formula & space group & system & functional & remark & result & experiment \\
\hline
SrHN & Cmcm & Se substituting for N, 1 in 16 & HSE06 & - & calculated widest gap near the Fermi level 2.178 eV; calculated gap between filled and empty levels 0.000 eV & - \\
RbTlCdSe2 & C2/m & P substituting for Se (3-fold site), 1 in 12 & HISS & doubtful & calculated widest gap near the Fermi level 1.192 eV & - \\
Pb3O4 & Pbam, #55 & thallium substituting for lead (site 1 of 2), Tl doping level: 8.33% & r²SCAN & - & calculated widest gap near the Fermi level 1.188 eV; calculated gap between filled and empty levels 0.000 eV & undoped Pb3O4 (red lead, P42/mbc): band gap = 2.14 eV \\
CdZn2STe2 & P3m1, #156 & selenium substituting for sulfur, 1-in-9 replacement & r²SCAN & - & calculated widest gap near the Fermi level 1.159 eV; calculated gap between filled and empty levels 1.159 eV & - \\
hexagonal BaTiO3 & P63/mmc, #194 & - & LAK & - & calculated widest gap near the Fermi level 2.407 eV; calculated gap between filled and empty levels 2.407 eV & BaTiO3 (P4mm): band gap = 3.3 eV \\
Sr2ScO3F & P4/nmm, #129 & neutral strontium vacancy (5-fold site), 28-site supercell & DD-RSH-CAM & doubtful: the run may have ended in a false, metastable or unconverged electronic or spin state & calculated widest gap near the Fermi level 3.672 eV; calculated gap between filled and empty levels 0.000 eV; largest spin moment on one atom 0.468 μB & undoped Sr2ScO3F (K2MgF4-type layered perovskite, I4/mmm): band gap = 5.38 eV (powder, diffuse reflectance spectroscopy) \\
hexagonal CdS & - & - & HSE06 & - & calculated widest gap near the Fermi level 2.212 eV; calculated gap between filled and empty levels 2.212 eV & band gap = 2.5 eV (wurtzite, bulk) \\
CaMg5Se6 & C2/m & neutral Mg vacancy (site 1 of 3), 36-atom cell & HSE06 & - & calculated widest gap near the Fermi level 3.016 eV; calculated gap between filled and empty levels 0.000 eV & - \\
NaAuI4O12 & P1 & Zr substituting for I (site 2 of 4), 1 in 8 & vdW-DF2 & doubtful & calculated widest gap near the Fermi level 1.137 eV & undoped NaAuI4O12 (P1): band gap = 2.6 eV \\
Na2CrO4 & I-42m, #121 & neutral chromium on the sodium site, 28-site supercell & evGW0@r2SCAN & - & calculated widest gap near the Fermi level 2.180 eV & - \\
CsYZnTe3 & Cmcm, #63 & gold substituting for zinc, 1-in-6 replacement & HSE06 & - & calculated widest gap near the Fermi level 2.009 eV; calculated gap between filled and empty levels 0.000 eV & - \\
Al7P2As3Sb2 & R3m, #160 & neutral phosphorus on the antimony site (site 2 of 2), 56-site supercell & rMS-RPBEl & - & calculated widest gap near the Fermi level 0.639 eV; calculated gap between filled and empty levels 0.639 eV & - \\
LaO2 & C2/m, #12 & selenium substituting for oxygen (5-fold site), 1-in-36 replacement & r2SCAN+D4 & - & calculated widest gap near the Fermi level 3.227 eV; calculated gap between filled and empty levels 3.227 eV & - \\
Hg2ZnS3 & C2, #5 & gallium substituting for mercury, Ga doping level: 12.5% & r²SCAN & - & calculated widest gap near the Fermi level 0.743 eV; calculated gap between filled and empty levels 0.018 eV & - \\
MgPb5SSe5 & P2/m, #10 & phosphorus substituting for selenium (next to 6 Pb), 1-in-10 replacement & HSE06 & - & calculated widest gap near the Fermi level 0.470 eV; calculated gap between filled and empty levels 0.000 eV & - \\
Tl2PbHfSe4 & C2/c, #15 & neutral hafnium vacancy, 32-site supercell & optB88-vdW & - & calculated widest gap near the Fermi level 0.555 eV; calculated gap between filled and empty levels 0.000 eV & - \\